Y₇Pd₈PtBi₈ (space group R3m, #160), (011̄2)-oriented surface
functional: r2SCAN
surface energy γ: 0.90 J m⁻²

In₃AsSe₃ (space group Pmm2, #25)
functional: HSE06
theoretical bandgap energy: 1.00 eV

RbAlI₃ (space group P2₁/c, #14), (011)-oriented surface
functional: r²SCAN+rVV10
surface energy γ: 0.12 J m⁻²

Ca₂NiIrO₆ (space group P2₁/c, #14), (102̄)-oriented surface
functional: r2SCAN
surface energy γ: 1.30 J m⁻²

MgNiGa₄ (space group Cmcm, #63)
functional: r2SCAN
lowest energy change on exchanging the positions of two dissimilar atoms: 0.66 eV

K₂CdSnO₄ (space group C2, #5), (100)-oriented surface
functional: band alignment in G0W0 (on r²SCAN's bands)
G₀W₀ ionisation potential (IP): 7.80 eV
EA (G0W0, most stable surface): 3.91 eV

ordered Mg₀.₂₅Cd₀.₅Zn₀.₂₅Te (space group I4̄, #82), (102)-oriented surface
functional: r²SCAN+rVV10
surface energy γ: 0.41 J m⁻²

Cs₄Sc₃InP₈S₂₈ (space group C2, #5)
functional: HSEsol
theoretical band gap in the presence of spin-orbit coupling: 3.20 eV
crystallographic density Dx: 2.75 g cm⁻³
formation energy with respect to competing phases: 0 meV per atom

YZr₂Ga (space group P4/mmm, #123)
functional: r²SCAN+rVV10
crystallographic density Dx: 6.48 g cm⁻³
formation energy with respect to competing phases: 177 meV per atom
E_coh: 5.07 eV/atom
DOS at the Fermi level: 0.85 per eV per atom

MgZr2Ga2 (space group P4/mbm), (211) surface
functional: r2SCAN
workfunction: 4.05 eV

Co21Al2B6 (space group Fm-3m), (111) surface
functional: the study of adsorption in BEEF-vdW (on RPBE's structures)
BEEF-vdW ensemble uncertainty in the O adsorption energy: 0.17 eV

Co(HCO₂)₂·2H₂O (space group P2₁/c, #14)
functional: r²SCAN+U
crystallographic density Dx: 2.17 g cm⁻³
formation energy with respect to competing phases: 75 meV per atom

ScCoSi (space group Pnma, #62)
functional: r2SCAN
magnetic moment: 0.00 μB/atom

SiSeS (space group P2₁/c, #14)
functional: r²SCAN+rVV10
effective static dielectric constant seen by a point charge: 5.9

Ba(SCN)₂ (space group C2/c, #15)
functional: an estimate of Ce³⁺'s light (r²SCAN+U ΔSCF and a learned potential's force constants)
predicted Stokes shift ΔS of the Ce³⁺ activator: 0.38 eV
est. emission FWHM per band (Ce³⁺ doublet, 300 K): 245 meV

YNi₂Si (space group Pnma, #62), (211)-oriented surface, spin polarization neglected
functional: r2SCAN
surface energy γ: 1.62 J m⁻²